Calculated properties

Q: What does BEEF-vdW give for γ-MoC (ε_[11̄00] = +1%, uniaxial)?
A: The N(E) within ~0.2 eV of EF is 0.221 states/eV per atom, the average electron speed at the Fermi level is 5.461 10⁵ m/s, the E_strained − E_unstrained is 1.777 meV/atom and the axial stress under uniaxial loading (tensile positive) is 5.403 GPa.

Q: What does rVV10 give for AsSb₂Te₄ (R3̄m, rhombohedral)?
A: The N(E) within ~0.2 eV of EF is 0.569 states/eV per atom.

Q: What does DFT (LDA) give for Mo₂Sn₂C (P6₃/mmc, hexagonal)?
A: The N(E) within ~0.2 eV of EF is 0.504 states/eV per atom.

Q: What does r²SCAN-L give for RuPdGe₂Si₂ (R3̄m, rhombohedral)?
A: The N(E) within ~0.2 eV of EF is 0.423 states/eV per atom.

Task: estimate the DFT-r2SCAN result for SrCu₂GeSb₂ (P3̄m1, trigonal) (ε_biax = +1% in the (0001) plane).
Answer: N(E) within ~0.2 eV of EF 0.107 states/eV per atom, E_strained − E_unstrained 1.518 meV/atom and mean in-plane stress σ∥ (positive = tensile) 1.046 GPa

Q: What does DFT-r2SCAN give for ZrNbNi₂Si₄ (P4mm, tetragonal)?
A: The N(E) within ~0.2 eV of EF is 0.684 states/eV per atom.

Task: estimate the OFR2 result for Zr₃AlTe (Cmcm, orthorhombic).
Answer: N(E) within ~0.2 eV of EF 0.805 states/eV per atom

Task: estimate the DFT-PBEsol result for Ag₂CuAl₅ (Cmmm, orthorhombic) ((010)-plane biaxial strain: -2.25%, cell clamped out of plane).
Answer: N(E) within ~0.2 eV of EF 0.335 states/eV per atom, E_strained − E_unstrained 13.51 meV/atom and mean in-plane stress σ∥ (positive = tensile) -6.451 GPa

Q: What does DFT-r2SCAN give for Tl2Pd3Se4 (Fmmm) (on the lattice of Tl2Ni3Se4)?
A: The N(E) within ~0.2 eV of EF is 0.116 states/eV per atom.

Task: estimate the DFT-r2SCAN result for LiScInAl (Pmmm).
Answer: N(E) within ~0.2 eV of EF 0.357 states/eV per atom and average electron speed at the Fermi level 6.662 10⁵ m/s

Task: estimate the DFT-r2SCAN result for Cu₂CdSnSe₄ (Pmm2, orthorhombic) ([001], [010] shear strain component = +3%).
Answer: N(E) within ~0.2 eV of EF 0.065 states/eV per atom, E_strained − E_unstrained 1.989 meV/atom and shear stress 0.866 GPa

Q: What does HSE12s give for NaUO₄ (R3̄m, rhombohedral) (ε_biax = +2.4% in the (0001) plane)?
A: The N(E) within ~0.2 eV of EF is 0.178 states/eV per atom, the E_strained − E_unstrained is 13.37 meV/atom and the mean in-plane stress σ∥ (positive = tensile) is 6.492 GPa.

Q: What does DFT-r2SCAN give for La4NiPdN4 (Cmmm) (remark: doubtful: the average over energy may be far from the value at the Fermi level itself, and can even change the other way)?
A: The N(E) within ~0.2 eV of EF is 0.137 states/eV per atom.

Task: estimate the DFT-r2SCAN result for PtPd₅As (P4/mmm, tetragonal) (ε_biax = +1.5% in the (001) plane).
Answer: N(E) within ~0.2 eV of EF 0.634 states/eV per atom, E_strained − E_unstrained 4.396 meV/atom and mean in-plane stress σ∥ (positive = tensile) 2.949 GPa

Q: What does DFT (LDA) give for SrPb3 (Pm-3m) (remark: doubtful)?
A: The N(E) within ~0.2 eV of EF is 0.398 states/eV per atom and the average electron speed at the Fermi level is 4.695 10⁵ m/s.

Task: estimate the DFT (LDA) result for NbCo3Al2 (P4/mmm).
Answer: N(E) within ~0.2 eV of EF 0.524 states/eV per atom

Task: estimate the SOGGA result for Ti₂Cr₂N₃ (I4/mmm, tetragonal).
Answer: N(E) within ~0.2 eV of EF 0.568 states/eV per atom

Q: What does SOGGA11 give for Pd₃Si₄ (C2/m, monoclinic) (ε_biax = +3% in the (100) plane) (remark: doubtful: the average over energy may be far from the value at the Fermi level itself, and can even change the other way)?
A: The N(E) within ~0.2 eV of EF is 0.375 states/eV per atom.

Q: What does LDA (VWN) give for B1 InSb (pressure: 1 GPa)?
A: The N(E) within ~0.2 eV of EF is 0.631 states/eV per atom and the average electron speed at the Fermi level is 10.06 10⁵ m/s.

Q: What does DFT-PBEsol give for MgSnBi₂ (P4/mmm, tetragonal) (using the CdSnBi₂ cell parameters) (remark: doubtful)?
A: The N(E) within ~0.2 eV of EF is 0.568 states/eV per atom and the average electron speed at the Fermi level is 7.722 10⁵ m/s.

Task: estimate the HISS result for NbAu (P4/mmm) (+1% biaxial strain in the (001) plane).
Answer: N(E) within ~0.2 eV of EF 0.506 states/eV per atom, average electron speed at the Fermi level 7.289 10⁵ m/s, E_strained − E_unstrained 3.731 meV/atom and mean in-plane stress σ∥ (positive = tensile) 3.193 GPa

Q: What does DFT-r2SCAN give for WV2O6 (C2) (spins ferromagnetic)?
A: The N(E) within ~0.2 eV of EF is 0.167 states/eV per atom, the DOS spin polarization near EF is 93.32 % and the maximum local spin moment is 1.630 Bohr magnetons.
As measured, WV2O6 (P42/mnm) has an ordered moment of 0.9 μB (for V, neutron powder diffraction).

Q: What does DFT-r2SCAN give for β-USi₂ ((101̄0)-plane biaxial strain: +3%, cell clamped out of plane) (remark: doubtful: the cell isn't fully relaxed)?
A: The N(E) within ~0.2 eV of EF is 1.308 states/eV per atom, the average electron speed at the Fermi level is 2.286 10⁵ m/s, the DOS spin polarization near EF is 57.01 %, the maximum local spin moment is 2.127 Bohr magnetons, the E_strained − E_unstrained is 35.03 meV/atom and the mean in-plane stress σ∥ (positive = tensile) is 6.644 GPa.

Q: What does DFT-r2SCAN give for CaAu4In2 (I4/mmm) (-3% biaxial strain in the (100) plane)?
A: The N(E) within ~0.2 eV of EF is 0.282 states/eV per atom, the E_strained − E_unstrained is 16.15 meV/atom and the mean in-plane stress σ∥ (positive = tensile) is -4.487 GPa.